NiPtSi2 (Pmn21), +3% uniaxial strain along [010] by r2SCAN meta-GGA => theoretical band-gap energy 0.00 eV
Sn2Ag3Au3 (Pmm2) by DFT (PBEsol) => DOS near E_F (about ±0.2 eV) 0.269 states/eV per atom
zinc blende CdTe by DFT-LDA => V/N 33.5 A^3/atom [expt.: volume = 34.01 Å³/atom (diffraction)]
MoW2 (P-3m1), +1.5% biaxial strain in the (0001) plane by DFT (PBEsol) (remark: without LO-TO splitting) => highest Γ-point phonon frequency 219 cm^-1
Hf2SrPbO6 (Pmm2) by SevenNet-l3i5 (machine-learned potential) => V/N 14.4 A^3/atom
Zn2Ge2AsP3 (C2) by PBE+D3 (remark: doubtful) => effective mass of electrons 0.23 m₀
Ga3PAs2 (P3m1), P3m1 order with 17% unlike pairs by DFT (PBEsol) => formation enthalpy -0.33 eV atom⁻¹
ZrGeO4 (Cmmm), +1% uniaxial strain along [100] by HSE06@PBE => theoretical E_g (direct) 3.193 eV
ordered Hf0.5Ti0.5O2 (I41/amd) by PET-OMat-S (machine-learned potential) => V/N 12.3 A^3/atom
HfZr3O8 (Pm), -2.4% biaxial strain in the (001) plane by MACE-MPA-0+D3(BJ) (machine-learned potential) => V/N 11.8 A^3/atom
ZnCuMg2O4 (R3m) by HSE03 => theoretical band-gap energy 0.00 eV
PtAu (P-6m2) by r2SCAN meta-GGA => V/N 16.4 A^3/atom
NbBiSe4 (P-4m2) by DFT (PBE) (remark: doubtful: it includes the strain energy of another functional's geometry) => formation enthalpy -0.33 eV atom⁻¹
MnHfO2Br2 (Cmm2) by rev-vdW-DF2 (remark: doubtful) => directionally averaged hole effective mass (harmonic mean) 1.655 m₀
GaInPSb (R3m) by DFT (PBEsol) => formation enthalpy -0.17 eV atom⁻¹
ordered Sc0.5In0.5N (R-3m), -1% biaxial strain in the (10-10) plane by DFT (PBE) => unit cell dimension a 3.292 Å, unit-cell parameter c 15.61 Å, density 6.437 g/cm3, average nearest-neighbour interatomic distance 2.270 Å, distance from scandium to the closest atom in its first coordination shell 2.251 Å, first-shell Sc bond distance (max.) 2.274 Å